DFT results

vdW-DF-cx gives germanium diselenide (GeSe2) (space group P6_3mc) a mean atomic volume of 22.8 Å^3/atom.
r2SCAN predicts that Y2GeMoO8 (space group I-4) has a calculated energy band gap of 2.80 eV.
PBEsol gives V2Al (space group Cmcm) (remark: without LO-TO splitting) an ω_max(Γ) of 390 1/cm.
r2SCAN predicts that aluminum antimonide (AlSb) (space group P4_2/mnm) has a mean atomic volume of 31.1 Å^3/atom. Measurements on AlSb (F-43m) find a volume of 28.86 Å³/atom (diffraction).
HSE06 predicts that Pb3GeS4 (space group R-3m) has a calculated minimum vertical band gap of 0.658 eV.
HSE06 predicts that Cd4HgSeTe4 (space group I-4) (+2.4% uniaxial strain along [110]) has a minimum optical phonon frequency ω_min at the Γ point (imaginary modes negative) of 34.64 1/cm.
PBEsol gives BaHfBi2 (space group R-3m) (+2% biaxial strain in the (0001) plane, other dimensions held) a N(E) within ~0.2 eV of EF of 0.253 states/eV per atom, a mean Fermi speed of 5.509 10⁵ m/s, a total energy per atom referenced to zero strain of 8.117 meV per atom and an average in-plane stress (σxx + σyy)/2 (tensile > 0) of 1.892 GPa.
optB88-vdW gives TeSe2 (space group C2/m) (+1% uniaxial strain along [001]) a total energy per atom referenced to zero strain of 0.384 meV per atom and a uniaxial stress (tension positive) of 0.442 GPa.
HSE06 gives TaAu (space group P4/nmm) (2 + 2 superlattice) a N(E) within ~0.4 eV of EF of 0.685 states/eV per atom.
PBEsol+D3(BJ) predicts that zinc-blende gallium(III) nitride has a calculated energy band gap of 1.81 eV. When it is measured, the band gap is 3.23 eV (zincblende, direct, modulated photoreflectance).
PBEsol predicts that ScNiSi (space group P-62m) (on the lattice of ScNiAl) has an electron-phonon resistivity at 300 K of 33.0 micro-ohm cm.
HSE06 predicts that GaAl4AsSb4 (space group R3m) (+3% biaxial strain in the (0001) plane) has a mean atomic volume of 29.4 Å^3/atom.
PBEsol gives SrRuSi3 (space group I4mm) (remark: without LO-TO splitting) an ω_max(Γ) of 368 1/cm.
r2SCAN gives ZrNiSi (space group P4/nmm) an electron-phonon resistivity at 300 K of 26.9 micro-ohm cm.
LDA gives TaWS2Te2 (space group P3m1) a N(E) within ~0.2 eV of EF of 0.567 states/eV per atom.
PET-OMAD-S (machine-learned potential) gives diyttrium carbide electride (+1.6% biaxial strain in the (0001) plane) a total energy per atom referenced to zero strain of 5.469 meV per atom and an average in-plane stress (σxx + σyy)/2 (tensile > 0) of 2.414 GPa.
HSE06+D3 gives In2Te2BrI (space group Cm) a calculated minimum vertical band gap of 2.044 eV.
HSE06 predicts that Cd3TeS2 (space group C2) (remark: doubtful) has a mean atomic volume of 25.2 Å^3/atom.
r2SCAN+D3(BJ) gives NaAg2InCl6 (space group R3) (-4.5% biaxial strain in the (0001) plane) a mean atomic volume of 23.1 Å^3/atom.
r2SCAN gives barium zinc oxysulfide (BaZnOS) (space group P3m1) a mean atomic volume of 21.4 Å^3/atom. Measurements on BaZnOS (Cmcm) find a volume of 19.47 Å³/atom (240 K, diffraction).
PBEsol predicts that Ra4SrO5 (space group I4/m) has a θD from elastic constants of 243.0 K.
AM05 gives barium antimonate (BaSb2O6) (space group P4/mmm) (+2% biaxial strain in the (001) plane, other dimensions held) a calculated energy band gap of 0.00 eV.
r2SCAN predicts that WPd3 (space group I4/mmm) (-1% uniaxial strain along [110]) has a unit cell dimension a of 3.831 Å, a length of lattice vector c of 8.020 Å, a density of 14.20 g/cm³, a mean NN distance of 2.693 Å, a minimum first-shell coordination distance d_min of Pd of 2.693 Å and a longest center-to-vertex distance in the Pd coordination polyhedron of 2.773 Å.
BEEF-vdW gives titanium trisulfide (TiS3) (space group P2_1/m) a mean atomic volume of 20.0 Å^3/atom. Experimentally, TiS3 (P21/m) has a volume of 18.12 Å³/atom (293 K, diffraction).
PET-MAD-S 1.6 (machine-learned potential) predicts that BeZn3Hg2S5Se (space group Cm) (remark: without LO-TO splitting) has an ω_max(Γ) of 510 1/cm.
r2SCAN predicts that MgZn3Se2Te2 (space group Pm) (on the lattice of CdZn3Se2Te2) has a minimum optical phonon frequency ω_min at the Γ point (imaginary modes negative) of 46.69 1/cm.
r2SCAN predicts that Y4Si3GeO14 (space group Pm) has a unit cell dimension a of 5.075 Å, a unit cell dimension b of 8.106 Å, a length of lattice vector c of 7.398 Å, a density of 4.252 g/cm³, a mean NN distance of 1.747 Å and a conventional-cell β of 109.1 °.
PBEsol+SOC gives W2CuAl5 (space group P4/mmm) a N(E) within ~0.2 eV of EF of 0.127 states/eV per atom.
r2SCAN gives blue gold (AuIn2) a unit cell dimension a of 6.566 Å, a density of 10.01 g/cm³ and a mean NN distance of 2.843 Å. Experiment gives it a = 6.515 Å (fluorite type) and a density of 10.3 g/cm³.
MACE-MPA-0 (machine-learned potential) predicts that BaSrCu3O5 (space group Amm2) (-3% biaxial strain in the (001) plane) (remark: without LO-TO splitting) has an ω_max(Γ) of 547 1/cm.
PBEsol gives WC-type ruthenium monoboride (+3.6% biaxial strain in the (11-20) plane) a mean atomic volume of 10.4 Å^3/atom.
PBEsol predicts that SrNbIr2Al (space group I-4m2) has a mean atomic volume of 19.7 Å^3/atom.